Q: What does GGA-PBEsol give for rhombohedral titanium tungsten vanadium carbide TiWVC2 in R3m, rhombohedral?
A: The N(E) within ~0.2 eV of E_F is 0.441 states/eV per atom.

Q: What does LDA give for tetragonal aluminum tin telluride AlSnTe2 in P4/mmm, tetragonal (remark: doubtful: it includes the strain energy of another functional's geometry)?
A: The formation enthalpy is -0.18 eV atom⁻¹.

Q: What does r2SCAN+rVV10 give for monoclinic zinc tin nitride in Cm, monoclinic (remark: doubtful: it includes the strain energy of another functional's geometry)?
A: The E − E(Pna21 ordering) is 121.4 meV per atom.

Task: estimate the PBEsol+D3 result for orthorhombic silicon(IV) selenide (remark: doubtful: it relaxed to a cell whose proportions differ from the given one's by over 8%).
Answer: cell volume per atom 25.6 Å3/atom
Experiment gives SiSe2 (Ibam) a volume of 28.25 Å³/atom (diffraction).

Task: estimate the HSE06@PBE result for zinc-blende aluminium phosphide in F-43m, cubic (under biaxial strain of -1% in the (110) plane).
Answer: calculated band-gap energy 2.23 eV
In experiments on unstrained AlP (F-43m), the band gap is 2.45 eV (300 K, indirect).

Q: What does GGA-PBE give for rhombohedral indium gallium oxide InGaO3 in R-3, rhombohedral (under uniaxial strain of -4.5% in the [11-20] direction)?
A: The strain energy is 14.71 meV per atom and the σ (uniaxial, tension positive) is -8.493 GPa.

Q: What does GGA-PBEsol give for rhombohedral Mg-Ni-Ga compound Mg2Ni3Ga in R-3m, rhombohedral (under uniaxial strain of +3% in the [1-100] direction)?
A: The lattice constant a is 5.062 Å, the c-axis length is 11.30 Å, the mass per unit volume is 5.964 g cm⁻³, the average nearest-neighbor distance ⟨d_NN⟩ is 2.503 Å, the minimum distance from Ni to its nearest neighbors is 2.372 Å and the maximum first-shell bond length around nickel is 2.909 Å.

Task: estimate the LDA result for tetragonal yttrium scandium indium nitride YSc2InN4 in I4/mmm, tetragonal (remark: doubtful).
Answer: harmonic mean of the directional hole effective masses 0.466 m_0

Q: What does revPBE give for hexagonal potassium zinc phosphide KZnP in P6_3/mmc, hexagonal (under biaxial strain of +2% in the (0001) plane)?
A: The cell volume per atom is 26.9 Å3/atom.
Measurements on unstrained KZnP (P63/mmc) find a volume of 24.48 Å³/atom (diffraction).

Task: estimate the GFN1-xTB (tight binding) result for monoclinic In6P5Sb in Cm, monoclinic (under uniaxial strain of +1% in the [100] direction).
Answer: cell volume per atom 27.7 Å3/atom

Task: estimate the LDA result for In2GaAl3Sb6 in Cm.
Answer: cell volume per atom 30.2 Å3/atom

Task: estimate the HSE06@PBE result for monoclinic cesium strontium bromide in Cm, monoclinic.
Answer: calculated smallest valence-to-conduction band gap at the same k-point 5.623 eV

Task: estimate the GGA-PBE result for tetragonal La-Pd-Ga compound LaPdGa6 in P4/mmm, tetragonal.
Answer: formation enthalpy -0.53 eV atom⁻¹

Task: estimate the GGA-PBEsol result for Ag2BiGaO4 in P-3m1.
Answer: B_0 110 GPa

Task: estimate the GGA-PBE result for a two-dimensional structure of TiSSe (in-plane strain: -2.4%, biaxial).
Answer: average nearest-neighbor distance ⟨d_NN⟩ 2.453 Å, thickness excluding van der Waals radii 3.038 Å, minimum distance from S to its nearest neighbors 2.395 Å and maximum first-shell bond length around sulfur 2.395 Å

Task: estimate the PBE+U result for triclinic sodium titanium chromium oxide Na4Ti3Cr2O12 in P1, triclinic.
Answer: magnetization M 0.19 μ_B/atom